mBEEF run on CsK2LaI6 (space group R3) finished: volume = 54 Å³ per atom
r2SCAN run on cubic ordered Ba₀.₇₅Sr₀.₂₅Cl₂ (space group Pm3̄m, no. 221) finished: volume = 32 Å³ per atom
PBEsol run on orthorhombic Zn₃Cd₂In₂S₈ (space group F222, no. 22), -3.6% (001) biaxial strain finished: volume = 22 Å³ per atom
r2SCAN run on chalcopyrite copper aluminium disulphide finished: volume = 18 Å³ per atom; vs lab value: volume 18.57 Å³/atom (diffraction)
PET-MAD-S 1.6 (machine-learned potential) run on alpha-Ti (space group P63/mmc), -2.4% biaxial strain in the (10-10) plane finished: volume = 17 Å³ per atom; vs lab value: unstrained Ti (P63/mmc): volume 17.66 Å³/atom (diffraction)
MS-B86bl run on C15 NbCr₂ (space group Fd3̄m, no. 227), uniaxial strain ∥ [001]: -0.8% finished: volume = 14 Å³ per atom; vs lab value: unstrained NbCr2 (Fd-3m): volume 14.13 Å³/atom (diffraction)
PBEsol run on tetragonal ZnAc₂O₄ (space group I4/mmm, no. 139) finished: volume = 15 Å³ per atom
LDA run on tetragonal ordered Ti₂.₅Hf₀.₅Sb (space group P4̄m2, no. 115) finished: volume = 17 Å³ per atom
PET-OMat-S (machine-learned potential) run on trigonal NbW₃TiC₅ (space group P3m1, no. 156) finished: volume = 11 Å³ per atom
r2SCAN run on tetragonal Zr₂WIn (space group P4/mmm, no. 123) finished: volume = 21 Å³ per atom
r2SCAN run on CaCu4In (space group F-43m), -0.75% uniaxial strain along [001] finished: volume = 15 Å³ per atom
PBEsol run on trigonal NaInHfF₆ (space group P312, no. 149) finished: volume = 18 Å³ per atom